rubidium iron molybdate (RbFeMo$_2$O$_8$) (P-3m1, trigonal); LAK; spin magnetic moment of Fe 4.02 μB [observed: RbFeMo2O8 (P-3): ordered moment = 3.9 μB (for Fe)]
Fe$_4$LaSb$_{12}$ (Im-3, cubic); B3LYP; spin magnetic moment of Fe 2.08 μB